Simulation summary

Mg₂SSe₃Zn₂ (R3m, No. 160) | r2SCAN+D3(BJ)+SOC | calculated minimum direct band gap 2.120 eV
Zn2SSe (I-42d), +1% biaxial strain in the (110) plane, other dimensions held | HSE06 | calculated minimum direct band gap 2.664 eV | elastic strain energy 2.127 meV atom⁻¹ | direction-averaged in-plane stress σip (positive for tension) 1.551 GPa
Zn2SbN3 (Cmc21), on the lattice of Zn2PN3 | HSE06 | calculated minimum direct band gap 2.233 eV; vs observed: Zn2SbN3 (alloy, P63mc): band gap 1.55 eV (film, 4.25 K, near-band-edge photoluminescence)
Cd2Hg3Zn3Se8 (P3m1), on the lattice of Cd2Hg3Zn3S8 | B1WC | calculated minimum direct band gap 0.908 eV
C₃Si₂Ti (I4̄m2, No. 119) | r2SCAN | calculated minimum direct band gap 1.111 eV
CaO₄W (P2/c, No. 13) | AM05 | calculated minimum direct band gap 3.510 eV
P₃PbSbSiZn₂ (P1, No. 1) | r2SCAN | calculated minimum direct band gap 0.550 eV
As₃Ba₃In₂P (C2, No. 5) | HISS | calculated minimum direct band gap 1.777 eV
InSSiTe₂ (C2, No. 5) | r2SCAN+D3(BJ) | calculated minimum direct band gap 1.168 eV
ordered Sc₀.₂In₀.₈N (I4̄m2, No. 119) | optB88-vdW | calculated minimum direct band gap 0.312 eV
CuSSbSi (R3m, No. 160) | SCAN | calculated minimum direct band gap 1.102 eV
Bi₂Te₃ (P2₁/m, No. 11) | HSE06 | calculated minimum direct band gap 1.457 eV; vs observed: Bi2Te3 (R-3m): smallest direct gap 0.18 eV
Cs2GeF2Cl4 (I4/mmm), at 4 GPa | HSE06 | calculated minimum direct band gap 4.089 eV
Ga2BP3 (Cmc21), +1.5% uniaxial strain along [010] | LC-ωPBE | calculated minimum direct band gap 6.698 eV
CsLiO₄W (I4̄, No. 82) | evGW0@PBEsol | calculated minimum direct band gap 6.949 eV
La₂O₇Zr₂ (C2/m, No. 12) | GW (G0W0 from r2SCAN) | calculated minimum direct band gap 5.758 eV
B2PAs (P-4m2) | HSE06 | calculated minimum direct band gap 2.028 eV
AgCl₄In (I4̄, No. 82), at a pressure of 6 GPa | DD-r2SCANH | calculated minimum direct band gap 4.782 eV
w-BN (P63mc), +0.5% biaxial strain in the (11-20) plane | revM11 | calculated minimum direct band gap 15.51 eV; vs observed: BN (hexagonal (h-BN), P63/mmc): smallest direct gap 6.45 eV (film, doped, 300 K, photocurrent excitation spectroscopy)
Bi4Te4SeS (P2/m), on the lattice of Sn4Te4SeS | HISS | calculated minimum direct band gap 0.610 eV
InGa2BN4 (R3m) | DSH | calculated minimum direct band gap 2.323 eV
GeP₃SbSiZn₂ (P1, No. 1), constrained to the Zn₂SnSiSbP₃ lattice | r2SCAN | calculated minimum direct band gap 1.066 eV
Ba₂IO₆Tl (R3, No. 146), constrained to the Sr₂TlIO₆ lattice | r2SCAN+D3(BJ) | calculated minimum direct band gap 2.608 eV
CaCl₂N₂ (C2/m, No. 12), +2.4% biaxial (001) strain at constant perpendicular cell length | HSE06+D3 | calculated minimum direct band gap 7.221 eV | elastic strain energy 2.618 meV atom⁻¹ | direction-averaged in-plane stress σip (positive for tension) 0.882 GPa